Simulation summary

As measured, CO2 (alpha-CO2 (cubic), Pa-3) has a highest zone-centre phonon of 2344 cm⁻¹ (film, 65 K, infrared transmission spectroscopy). At the DFT-LDA level, carbon dioxide (P42/mnm) (at 1 GPa) (remark: without LO-TO splitting) shows a maximum zone-center phonon frequency (no LO-TO splitting) of 2391 cm⁻¹.